DFT results

At the PBE+D2 level, MoSeTe (C2/m) (remark: doubtful: it includes the strain energy of another functional's geometry) shows a formation energy per atom of -0.43 eV/atom. According to DFT (PBEsol), TiIrSi (Pnma) (under uniaxial strain of +3.6% in the [010] direction) has a V/N of 14.5 Å^3/atom. At the PET-OMAD-S (machine-learned potential) level, SnSi2O6 (C222) shows a V/N of 16.2 Å^3/atom. At the DFT (PBE) level, cubic boron nitride (at p = 1.5 GPa) shows a hole conductivity effective mass (directional harmonic mean) of 0.523 m₀. According to DFT (PBE), TaNbW2 (F-43m) (at 12 GPa) (remark: without LO-TO splitting) has a maximum zone-center phonon frequency (no LO-TO splitting) of 248 1/cm. At the revPBE level, VGeO4 (Cmmm) shows a D(E) averaged from about 0.2 eV below to about 0.2 eV above E_F of 0.434 states/eV per atom, an electron spin polarization in an energy window around E_F of 97.25 % and a largest atomic spin magnetic moment of 0.994 μ_B. When unstrained ZnS (β, F-43m) is measured, the band gap is 3.66 eV. At the DFT (PBE) level, sphalerite (zinc sulfide) (biaxially strained by +1% in the (001) plane) shows a computed E_g of 1.92 eV. According to DFT (PBEsol), beta-zinc pyrovanadate (biaxially strained by +2% in the (010) plane) has a strain energy E_s of 3.685 meV atom⁻¹ and a half-trace of the in-plane stress tensor (compression negative) of 2.744 GPa. According to DFT-LDA, O3-sodium cobalt oxide has a computed E_g of 0.83 eV. At the r2SCAN meta-GGA level, HfMoN2 (P-6m2) (biaxially strained by +1% in the (0001) plane) shows a lowest zone-centre optic mode frequency (negative when imaginary) of 91.72 1/cm. When unstrained Ba3Mn2O8 (R-3m) is measured, the volume is 15.53 Å³/atom (295 K, diffraction). According to DFT (PBEsol), barium manganate(V) (Ba3Mn2O8) (R-3m) (under uniaxial strain of +1% in the [0001] direction) has a V/N of 15.2 Å^3/atom. At the DFT (PBE) level, Ti4CrC5 (R-3m) (biaxially strained by -0.5% in the (0001) plane) shows a strain along the (0001) plane normal of 0.295 %. At the HSE06@PBE level, a 2D slab of La2GeBr2 shows a computed minimum vertical band gap of 0.896 eV. At the DFT (PBE) level, Ti2MnOs (Fm-3m) (at p = 6 GPa) shows a D(E) averaged from about 0.2 eV below to about 0.2 eV above E_F of 0.647 states/eV per atom, an average v_F of 4.412 10⁵ m/s, an electron spin polarization in an energy window around E_F of -25.24 % and a largest atomic spin magnetic moment of 0.638 μ_B. At the r2SCAN meta-GGA level, vanadium nitride (VN) (P6_3/mmc) (biaxially strained by +1% in the (0001) plane) shows a D(E) averaged from about 0.2 eV below to about 0.2 eV above E_F of 0.345 states/eV per atom, an average v_F of 2.871 10⁵ m/s, a strain energy E_s of 3.867 meV atom⁻¹ and a half-trace of the in-plane stress tensor (compression negative) of 7.511 GPa. At the Stillinger-Weber (force field) level, a sheet of WSSe (-0.75% biaxial strain in its plane) (remark: without LO-TO splitting) shows a maximum zone-center phonon frequency (no LO-TO splitting) of 482 1/cm. According to PBE+U, Zn2NiO3 (P-3m1) has a magnetic moment of 0.00 μ_B/atom. According to SevenNet-l3i5 (machine-learned potential), Cu3Co (Fm-3m) (remark: not the ground state) has a V/N of 11.5 Å^3/atom. According to SCAN, Ba2RuTaO6 (P4/mmm) (biaxially strained by +3% in the (001) plane) has a magnetic moment of 0.00 μ_B/atom. According to r2SCAN meta-GGA, AgHg2GaS4 (Pmn2_1) has a hole conductivity effective mass (directional harmonic mean) of 0.267 m₀. At the SCAN level, In5GaAs6 (P-4m2) (at p = 0.5 GPa) shows a V/N of 27.1 Å^3/atom. According to revTPSS, Sn3Si3N8 (Pm) (+2.4% biaxial strain in the (010) plane, other dimensions held) has a computed minimum vertical band gap of 1.192 eV. At the DFT (PBE) level, Sr2TiNbO6 (P4/mmm) (under uniaxial strain of +2.4% in the [001] direction) shows a D(E) averaged from about 0.2 eV below to about 0.2 eV above E_F of 0.195 states/eV per atom. According to AM05, TiCoNiSi6 (P3m1) (under uniaxial strain of -2% in the [1-100] direction) has a strain energy E_s of 2.433 meV atom⁻¹ and a uniaxial stress (tension positive) of -3.151 GPa.